Calculated properties

We ran rSCAN on MnCoGa$_{2}$ [Fm$\bar{3}$m] and found that its density of states within about 0.2 eV of the Fermi level is 0.367 states/eV per atom, its mean Fermi velocity is 5.725 10⁵ m/s, its spin polarisation near the Fermi level is -11.35 % and its largest spin moment on one atom is 3.373 μB.
We ran GGA-PBE on TiMoSe$_{3}$Te [P3m1] (same cell size and shape as WMoSe$_{3}$Te) and found that its density of states within about 0.2 eV of the Fermi level is 0.342 states/eV per atom.
We ran GGA-PBE on Mn$_{2}$HgS$_{3}$ [Imm2] ((001)-layered antiferromagnetic order) and found that its net magnetic moment is 0.00 μB per atom.
We ran PBE+D3 on In5P4As [I-4] and found that its volume is 27.0 Å³ per atom.
When Ruddlesden-Popper Sr2TiO4 [I4/mmm] (at 4 GPa) is calculated with rigid-ion Morse (force field), the volume is 13.4 Å³ per atom. Experimentally, Sr2TiO4 (I4/mmm) at ambient pressure has a volume of 13.58 Å³/atom (diffraction).
When InGa$_{2}$N$_{3}$ [I$\bar{4}$m2] is calculated with r²SCAN, the volume is 12.7 Å³ per atom.
When NaSbO$_{3}$ [P4/mbm] is calculated with GGA-PBEsol, the shear modulus (Hill average) is 102.9 GPa, the Young's modulus (Hill average) is 250.9 GPa, the elastic constant C11 is 237.2 GPa, the elastic constant C12 is 110.3 GPa, the elastic constant C13 is 65.59 GPa and the elastic constant C33 is 396.1 GPa.
When Cd6SeSTe4 [P3] (+1.2% uniaxial strain along [1-100]) is calculated with PBE0@PBE, the calculated band gap is 1.78 eV.